Computed values

compound & symmetry & case & experiment & theory & remark & result \\
\hline
Zr4Pt4SiGe3 & Pm & - & - & DFT (PBEsol) & without LO-TO splitting & maximum zone-center phonon frequency (no LO-TO splitting) 372 cm^-1 \\
beta-NaFeO2-type zinc germanium nitride & - & ε_[001] = +2%, uniaxial & unstrained ZnGeN2 (Pna21): volume = 11.40 Å³/atom (diffraction) & PET-MAD-S 1.6 (machine-learned potential) & - & cell volume per atom 11.5 Å3/atom \\
MgCd$_3$Se$_2$Te$_2$ & Cmmm & - & - & BEEF-vdW & - & enthalpy of formation -0.50 eV/atom \\
CsAgCdSe2 & I-4m2 & - & - & rev-vdW-DF2 & - & onset energy of strong light absorption (abs. coeff. 10/μm) 2.135 eV; reflectance at 589 nm 23.93 %; index of refraction n for 589 nm light 2.829; absorption index k at 589 nm 0.462; index of refraction n for 193 nm light 1.570; absorption index k at 193 nm 2.054 \\